We ran HSE06 on a neutral H vacancy defect (v_H) (10-fold site) in a sheet of BrH2Lu (32-atom cell) and found that its work function is 3.90 eV.
When a (11-20) surface slab of Au2Bi2InSb (about 9 Å thick (on the ordered crystal's own axes), with Sn for the outermost In) is calculated with HSE06, the work function is 4.27 eV.
We ran MACE-MPA-0 (machine-learned potential) on a (100)-oriented surface of Ru-Pt-Ni compound RuPtNi2 (space group #119) (3.6 Å film) and found that its surface energy is 2.04 J/m².
When a Li-on-Pd substitution (Li_Pd) in Sr-Pd-Sn compound Sr2PdSn3 (space group #69) (1 in 4) is calculated with N12, the density of states within about 0.4 eV of the Fermi level is 0.452 states/eV per atom.
We ran r²SCAN on a neutral La vacancy in La2Ru3RhGe4 (space group P-4m2) (30-atom cell) and found that its density of states within about 0.4 eV of the Fermi level is 0.461 states/eV per atom.
When ordered Cd2SnSe1.5S2.5 (space group #6) is calculated with MS2 (remark: doubtful: it includes the strain energy of another functional's geometry), the energy of mixing from Cd2SnSe4 and Cd2SnS4 in the I-42m structure is 1.731 meV/atom.
When a neutral Mg vacancy defect (v_Mg) (site 2 of 2) in Mg3MnO4 (magnesium manganese oxide) (space group #65) (32-atom cell, from the pure elements) is calculated with WC (remark: doubtful: it includes the strain energy of another functional's geometry), the formation energy is 3.61 eV.
When the La-Sc-Ni compound LaScNi10 (space group #47) is calculated with r2SCAN+rVV10, the density of states within about 0.4 eV of the Fermi level is 0.895 states/eV per atom, the spin polarisation near the Fermi level is -50.67 % and the largest spin moment on one atom is 0.530 μB.
When ordered Pt2Al1.5In1.5 (space group #8) is calculated with HSE06, the computed band gap is 0.00 eV.
When Ga substituting for In in ScInMn2O6 (space group R3) (1 in 4) is calculated with r2SCAN+rVV10, the substitution energy is -0.21 eV.
We ran HSEsol on a (001)-oriented surface of NbVSi (niobium vanadium silicide) (space group #62) (11.8 Å film) (remark: doubtful: it includes the strain energy of another functional's geometry) and found that its surface energy is 3.27 J/m².
When the (11-20) surface of La2Y3 (space group R-3m) (3.6 Å film) is calculated with PBEsol (remark: doubtful: the cells may differ in a second way, such as a distortion that only some of them made, so their differences needn't come from the stated change), the work function is 2.82 eV.
When TaMo3C4 (tantalum molybdenum carbide) (space group #221) is calculated with LDA, the formation energy is -0.10 eV per atom.
We ran r²SCAN on Ca10PbSb5 (space group C2/m) (close pair) (remark: doubtful: the average over energy may be far from the value at the Fermi level itself, and can even change the other way) and found that its density of states within about 0.4 eV of the Fermi level is 0.235 states/eV per atom.
When CaLaAgTe3 (space group P21/m) is calculated with r²SCAN, the computed band gap is 1.04 eV.
We ran r2SCAN+SOC on a (101)-oriented surface of La3Ti2N6 (lanthanum titanium nitride) (space group #139) (7.7 Å film) and found that its density of states within about 0.2 eV of the Fermi level is 0.261 states/eV per atom.
We ran PET-OMAD-S (machine-learned potential) on ordered YGa2Sc0.5Al0.5N4 (space group #38) and found that its volume is 13.0 Å³ per atom.
When neutral interstitial O (O_i) in AgFeO8S2 (space group #12) (36-atom cell) is calculated with HSE06 (remark: not the ground state), the computed widest gap near the Fermi level is 2.782 eV, the computed gap between filled and empty levels is 2.782 eV, the net spin moment of the cell is 15 μB and the largest spin moment on one atom is 4.205 μB.
When GdPt2Si2 (P4/nmm) is measured, a = 4.183, c = 9.813 Å (diffraction). When GdPt2Si2 (gadolinium platinum silicide) (space group #129) is calculated with PBEsol, the lattice constant a is 4.171 Å, the lattice constant c is 9.792 Å, the density is 11.77 g/cm³, the mean distance to the nearest neighbour is 2.562 Å and the shortest distance between two atoms is 2.378 Å.
When dihafnium silicide (Hf2Si) (space group #189) is calculated with TM, the volume is 18.5 Å³ per atom.
We ran PBEsol+DMFT on ordered Zr0.5Ti0.5N (space group #141) and found that its largest lasting moment of a d shell in the paramagnet is 0.143 μB, its largest instantaneous moment of a d shell is 1.442 μB and its mass enhancement of the quasiparticles is 1.175.
When a neutral Th vacancy in K2ThAu2Te4 (space group C2/m) (36-atom cell, from the pure elements) is calculated with HSE06 (remark: doubtful: it includes the strain energy of another functional's geometry), the formation energy is 7.19 eV.
We ran PBEsol on an O-on-N substitution (O_N) (next to 2 Ti and 4 Zr) in ordered Zr0.75Ti0.25N (space group #12) (12.5% O) and found that its density of states within about 0.4 eV of the Fermi level is 0.363 states/eV per atom.
When a (110)-oriented surface of Mg-Zn-Sn compound Mg3Zn2Sn (space group #123) (7.0 Å film) is calculated with PBEsol, the density of states within about 0.2 eV of the Fermi level is 0.380 states/eV per atom.